DFT results

compound	space group	system	functional	remark	result	observed
WS2	-	neutral S vacancy in a sheet, 36-atom cell	DFT (PBE)	-	electron affinity 4.4 eV	-
monoclinic Ag2CO3	-	(0 0 1) facet, 9.8 Å film	DFT (PBE)	-	electron affinity 5.1 eV	-
In2AlP2As	Cm, #8	(0 1 0) facet, 6.2 Å film	SCAN	-	theoretical band gap 0.9 eV	-
Ta2NbC3	Immm, #71	(0 0 1) facet, 14.3 Å film	DFT (PBE)	-	density of states within about 0.2 eV of the Fermi level 0.425 states/eV per atom	-
Sn2CdSeTe2	P3m1, #156	Cl substitutional on Se (Cl_{Se}), 1 in 4	r2SCAN meta-GGA	-	density of states within about 0.4 eV of the Fermi level 0.197 states/eV per atom	-
In3Ga2AlP6	Pm	-	GFN1-xTB (tight binding)	-	transverse speed of sound in a polycrystal 2.761 km/s; elastic Debye temperature 319.3 K	-
η-AuSn4	Ccce, #68	-	SevenNet-l3i5 (machine-learned potential)	-	energy of formation -0.1 eV/atom	AuSn4 (Aea2): formation enthalpy = -39.5 kJ/mol (by solution calorimetry)
KFeCl4	P2_1/c, #14	S substitutional on Cl (S_{Cl}) (site 2 of 4), 1 in 16	DFT (PBEsol)	-	net spin moment of the cell 19 μB; largest spin moment on one atom 3.724 μB	-
WMo2	C2/m, #12	-	DFT-LDA	-	density of states within about 0.4 eV of the Fermi level 0.589 states/eV per atom	-
PbCdSSe	P3m1, #156	Tl substitutional on Cd (Tl_{Cd}), 1 in 9	rev-vdW-DF2	doubtful	substitution energy 0.8 eV	-
hexagonal close-packed Rh	-	(0001) facet, 8.8 Å film	DFT (PBE)	-	work function 5.2 eV	Rh (Fm-3m): work function = 4.65 eV
Nb2AsP	Imm2, #44	-	SevenNet-l3i5 (machine-learned potential)	-	lowest optical phonon at the zone centre (negative if imaginary) 138.3 cm⁻¹	-
GeCr2SiTe6	R3, #146	2D form, 2 layers	rVV10	-	electron affinity 4.7 eV	-
Ag2BrI	R3m, #160	(11-20) facet, 6.7 Å film	DFT (PBEsol)	-	mean distance to the nearest neighbour 2.655 Å; distance between the film's outermost nuclei 5.205 Å; shortest distance between two atoms 2.609 Å	-
CaGa2	P6_3/mmc, #194	(10-10) facet, 15.3 Å film	r2SCAN meta-GGA	-	density of states within about 0.2 eV of the Fermi level 0.440 states/eV per atom	-
ZrO2	P4_2/nmc, #137	(1 0 0) facet, 10.8 Å film	DFT (PBEsol)	-	mean distance to the nearest neighbour 2.027 Å; distance between the film's outermost nuclei 9.397 Å; shortest distance between two atoms 1.994 Å	-
In2Ga2AlSb5	Cm, #8	Sn substitutional on In (Sn_{In}) (site 2 of 2), 1 in 6	DFT-LDA	doubtful: it includes the strain energy of another functional's geometry	substitution energy 0.8 eV	-
Nb4C3	R-3m	Si substituting for C (site 2 of 2), 1 in 12	DFT (PBEsol)	-	lattice constant a 3.157 Å; lattice constant c 30.77 Å; mean distance from the doped site to its 6 nearest neighbours 2.402 Å; change in volume per atom 3.321 %	-
Sc3AlGaN5	Imm2, #44	-	DFT (PBE)	doubtful	mean electronic relative permittivity 9.040; long-wavelength refractive index (mean over directions) 3.007	-
Zn5S3SeTe	Imm2	-	DFT (PBEsol)	-	shear modulus (Hill average) 29.56 GPa; Young's modulus (Hill average) 77.08 GPa; Poisson's ratio (Hill average) 0.304; longitudinal speed of sound in a polycrystal 4.641 km/s; transverse speed of sound in a polycrystal 2.463 km/s	-
W2MoC3	P-6m2, #187	-	revTPSS	-	density of states within about 0.4 eV of the Fermi level 0.175 states/eV per atom	-
Li3Ag	Fm-3m, #225	neutral Ag vacancy (V_{Ag}), 32-atom cell, Li-rich	WC	doubtful: it includes the strain energy of another functional's geometry	defect formation energy 0.3 eV	-
CaZrO3	P3m1	neutral Zr vacancy, under +2% of biaxial strain in the (0001) plane (on the ordered crystal's own axes), 30-atom cell	vdW-DF	-	net spin moment of the cell 2 μB; largest spin moment on one atom 0.743 μB	-
Ru	-	Au at a substitutional site (Au_{Ru}), 6.25% Au	revPBE	-	density of states within about 0.4 eV of the Fermi level 0.986 states/eV per atom	-
LaSbTe	P4/nmm, #129	-	DFT (PBE)	doubtful	density of states within about 0.2 eV of the Fermi level 0.219 states/eV per atom	-
Ga4Se3S	P3m1, #156	neutral antisite Se on the S sublattice (Se_{S}), 32-atom cell, from the pure elements	DFT-LDA	doubtful: it includes the strain energy of another functional's geometry	defect formation energy 0.2 eV	-
CsSc3Au2Te6	C2/m	(110) surface, 8.0 Å film	DFT-LDA	-	mean distance to the nearest neighbour 2.781 Å; distance between the film's outermost nuclei 8.227 Å; shortest distance between two atoms 2.576 Å	-
MoTiC2	P-6m2, #187	(11-20) facet, 7.1 Å film	r2SCAN meta-GGA	-	theoretical band gap 0.0 eV	-
NbMo3CN3	P3m1, #156	-	DFT (PBEsol)	-	lattice constant a 2.874 Å; lattice constant c 11.37 Å	-
NbVO5	Cm, #8	(0 1 0) facet, 9.2 Å film	r2SCAN meta-GGA	-	electron affinity 4.9 eV	-
VNiSi	F-43m, #216	-	optB88-vdW	-	density of states within about 0.2 eV of the Fermi level 1.354 states/eV per atom; mean Fermi velocity 1.318 10⁵ m/s; spin polarisation near the Fermi level 82.33 %; largest spin moment on one atom 0.797 μB	-
CuIn5Se8	I-4m2	-	DFT (PBEsol)	-	density of states within about 0.4 eV of the Fermi level 0.270 states/eV per atom	-